| Compound | Space group | System | Method | Remark | Result | experiment |
|---|---|---|---|---|---|---|
| lead germanide PbGe₇ | P3m1, no. 156 | - | optB86b-vdW | - | electronic density of states near the Fermi level (within about 0.2 eV) 0.142 states/eV per atom | - |
| gallium aluminum arsenide GaAlAs₂ | Cm, no. 8 | P3m1-type ordering | PBE | - | energy per atom referenced to the Pmn21 atomic arrangement -0.181 meV atom⁻¹ | - |
| t-hafnium(IV) oxide | - | under uniaxial strain of +1% in the [001] direction | PBEsol | - | average volume per atom 10.9 A^3/atom | unstrained HfO2 (P21/c): volume 11.53 Å³/atom (diffraction) |
| Ti₇C₃N₄ | I4mm, no. 107 | - | WC | doubtful: it includes the strain energy of another functional's geometry | E_f -1.68 eV per atom | - |
| InGaAlP3 | Cm | - | PBEsol | doubtful | me* 0.35 m₀ | - |
| PbSi₆C₇ | R3m, no. 160 | biaxially strained by -1% in the (0001) plane | PET-MAD-S 1.6 (machine-learned potential) | - | E(ε) − E(0) 3.357 meV atom⁻¹; average of the two in-plane principal stresses (tension taken as positive) -4.844 GPa | - |
| zirconium tantalum niobium nitride ZrTa₂NbN₄ | P3m1, no. 156 | - | SCAN | - | electronic density of states near the Fermi level (within about 0.2 eV) 0.411 states/eV per atom | - |
| CoNi2 | P-3m1 | +2.25% shear strain between [1-100] and [0001] | LDA | - | net magnetization 1.02 μB per atom | - |